formula	space group	system	experiment	theory	result
Mn5O8	C2/m	-	-	r2SCAN+U+rVV10	ΔE_f -2.0 eV atom⁻¹
Er4Sb3Se	I4/mmm	(100) surface	-	r2SCAN	non-dissociative H₂ adsorption energy with the r2SCAN functional -0.21 eV
NiHf₂₃N₁₂	Pmm2	-	-	r2SCAN	crystallographic density D_x 13.16 g/cm^3; E_hull (compound itself excluded from the hull) 126 meV atom⁻¹; atomization energy per atom 7.05 eV atom⁻¹; DOS at the Fermi level 0.43 per eV per atom
spinel Y₂MgS₄	-	-	Y2MgS4 (monoclinic): band gap = 2.38 eV	HSE06	computed band gap E_g 2.8 eV
Lu₂CoRu₃	R3̄m	-	-	r2SCAN	largest site-resolved magnetic moment 1.53 Bohr magnetons; saturation magnetization 0.10 T; Fermi-level spin polarization magnitude 26 %; energy change from FM to the most stable non-FM ordering 30 meV per magnetic atom
SrYF₅(041) surface	C2/c	-	-	r2SCAN	surface energy 0.6 J m⁻²
La₃Re₂O₁₀	C2/m	-	volume = 13.31 Å³/atom (diffraction)	r2SCAN	volume 13 Å³ per atom
RbZnCl₃	P2₁	-	-	r2SCAN	shear modulus G 4 GPa; Young's modulus E 11 GPa